Computed values

According to G0W0+BSE, spinel CdAl₂O₄ ([110]–[001] shear strain: +1.5%) has a refractive index at 589 nm with excitons of 1.877.

According to PET-OMAD-S+D3(BJ) (machine-learned potential), ZrS2 [R-3m] (at 1 GPa) has a lowest optical phonon at the zone centre (negative if imaginary) of 169.3 cm⁻¹.

According to r2SCAN, Cd₄Pt₂InAl [No. 187] (lattice fixed to that of Mg₄Pt₂InAl) has a density of states within about 0.2 eV of the Fermi level of 0.224 states/eV per atom.

According to GFN1-xTB (tight binding), SnGe₄Si [No. 44] has a shear modulus (Hill average) of 28.60 GPa, a Young's modulus (Hill average) of 75.54 GPa, a Poisson's ratio (Hill average) of 0.321, a Vickers hardness (empirical estimate) of 4.319 GPa, a longitudinal speed of sound in a polycrystal of 4.746 km/s and a transverse speed of sound in a polycrystal of 2.440 km/s.

At the PBEsol level, Rb3BAs2 [C2/c] (at 3 GPa) shows a volume of 29.4 Å³ per atom. Experiment gives Rb3BAs2 (C2/c) at ambient pressure a volume of 34.62 Å³/atom (diffraction).

According to PBEsol, L12 VPd₃ (+1.6% (111) biaxial strain) (remark: not the ground state) has a volume of 14.4 Å³ per atom. In the lab, unstrained VPd3 (I4/mmm) shows a volume of 14.34 Å³/atom (diffraction).

According to r2SCAN, WO₃ [No. 14] ([001]–[010] shear strain: +1.2%) (remark: doubtful: two programs disagree under PBEsol) has a mean distance to the nearest neighbour of 1.787 Å and a shortest distance from O to its first shell of neighbours of 1.751 Å.

According to r2SCAN, AgAlSiTe₄ [No. 82] has an electron effective mass of 0.49 electron masses.

According to r2SCAN, Hf4PtPd [P4/mmm] (-1.2% uniaxial strain along [001]) has a mean transverse strain of 0.411 %.

At the optB88-vdW level, Mg₄Rh₃Cu [No. 166] shows a volume of 15.0 Å³ per atom.

According to rSCAN, In2PbBr6 [R3] (remark: doubtful: it includes the strain energy of another functional's geometry) has a formation energy of -1.04 eV per atom.

At the PBEsol level, CuZn₂GaTe₄ [No. 121] (remark: without LO-TO splitting) shows a highest zone-center phonon of 200 cm⁻¹.

According to HSE06+D3(BJ), SNF [P-421c] has a calculated band gap of 4.91 eV.

According to r2SCAN, Al2O3 [R3m] (-1.5% biaxial strain in the (0001) plane) has a lattice constant a of 2.957 Å, a lattice constant c of 17.44 Å, a density of 3.844 g/cm³, a mean distance to the nearest neighbour of 1.849 Å, a shortest distance from Al to its first shell of neighbours of 1.708 Å and a longest distance from Al to its first shell of neighbours of 1.970 Å. When unstrained Al2O3 (phase not stated) is measured, the density is 3.99 g/cm³ (298 K, hexagonal).

At the r2SCAN level, LaNiO4 [P-1] (+2% uniaxial strain along [001]) (remark: doubtful: this method may have relaxed the cell to another structure than the given one; without LO-TO splitting) shows a highest zone-center phonon of 851 cm⁻¹.

According to SevenNet-l3i5 (machine-learned potential), TaZr₂TiN₄ [No. 25] has a bulk modulus of 285 GPa.